DFT results

Crystal; Symmetry; System; Functional; Remark; Result; experiment
B1 O4 V1; I-4, #82; -; DFT-PBEsol; -; volume 15.0 Å³ per atom; -
Cu3 O11 Ta3 Ti1; C222₁, #20; -; DFT-r2SCAN; -; volume 11.5 Å³ per atom; -
Pd1 S1 Sn1; P2₁3, #198; -; r²SCAN+rVV10; -; net magnetic moment 0.00 μB per atom; -
Be4 S5 Zn1; I-4, #82; -; a fit to the RPA's screening (on r²SCAN's bands); -; inverse range of the screening 1.32 Å⁻¹; -
Y2IrAlH12; I-42d; -; r²SCAN with the gap of HSE06, with independent particles; -; "film's extinction coefficient k at 193 nm 1.55; film's refractive index n at 193 nm 2.26"; -
O4 Rb4 Sn1; P-43n, #218; -; DFT-r2SCAN; -; bulk modulus 38 GPa; -
Al2 Cd1 Sb4 Sn1; I-4, #82; -; DFT-HSE06; -; theoretical least direct gap 0.79 eV; -
Gd3 In1 O6; R-3, #148; -; Boltzmann equation in r²SCAN; without scattering by spins; "ratio of the best direction's lattice thermal conductivity to the worst's at 300 K by the Boltzmann equation in r2SCAN 1.15; lattice thermal conductivity in its worst direction at 300 K by the Boltzmann equation in r2SCAN 9.68 W/(m K); mean lattice thermal conductivity in r2SCAN at 300 K 10.6 W/(m K)"; -
Cu1 F4 N1 O1; P-1, #2; -; r²SCAN+rVV10; -; bulk modulus 28 GPa; -
Ba1 Os2 Si2; Fddd, #70; -; revTPSS; -; "density 9.48 g/cm³; states at Fermi level 0.27 per eV per atom"; -
In1 Ni4 O14 Tl3; R-3m, #166; -; r²SCAN+U; -; "shear modulus 104 GPa; Young's modulus 269 GPa"; -
Ca1 O6 Te1 Ti1; P312, #149; temperature: 300; DFT-r2SCAN; -; lattice thermal conductivity along c at 300 K by the Boltzmann equation in r2SCAN 4.37 W/(m K); -
Ca1 S4 Sn3; R3, #146; -; r²SCANh; -; "electronic permittivity 9.53; lowest optical vibration at Γ 62 cm⁻¹; highest vibration at Γ, with the longitudinal shift 287 cm⁻¹"; -
Mg1 Pd1 Sn1(0001) surface; R-3m, #166; a different cut; DFT-r2SCAN; -; surface energy 0.95 J/m²; -
GaSiPN4; Cc; -; DFT-r2SCAN; -; "shear modulus 122 GPa; Young's modulus 307 GPa"; -
Co2NiGe6; P-3m1; spin-orbit: if heavy; anisotropic Eliashberg theory in r²SCAN; -; superconducting temperature by anisotropic Eliashberg theory in r2SCAN, with any correction for spin-orbit coupling 0.2 K; -
Rh1 Se1 Si1; Pbca, #61; -; HSE06 with spin-orbit coupling where it matters, at 300 K; -; density-of-states mass of the holes in HSE06 1.62 mₑ; -
filled skutterudite BaFe₄P₁₂; -; -; r²SCAN, from the Fermi surface; -; mean plasma frequency 1.36 eV; -
Li2O2; C2/m; -; DFT-r2SCAN; -; theoretical band gap 3.28 eV; Li2O2 (P63/mmc): optical gap 3.0 eV (powder, 295 K, UV/Vis diffuse reflectance)
Hg2 Pd5 Ti1; P4/mmm, #123; -; DFT-PBEsol; -; "density 12.97 g/cm³; energy above competing phases 18 meV/atom; states at Fermi level 0.21 per eV per atom"; -
LiLuTi2O6; R3; -; MPB, on r²SCAN with the gap of HSE06; -; shortest wavelength at which a waveguide's dispersion is anomalous 616 nm; -
As1 Cu1 F1 Sr1; P4/nmm, #129; -; r²SCAN+rVV10; -; "shear modulus 36 GPa; Young's modulus 92 GPa"; -
Co6 Fe1 Mn1; P4/mmm, #123; -; DFT-r2SCAN; -; formation energy -0.09 eV per atom; -
B1 N1 Sc3; R-3m, #166; -; DFT-r2SCAN; the magnetic order is undecided; net magnetic moment 0.03 μB per atom; -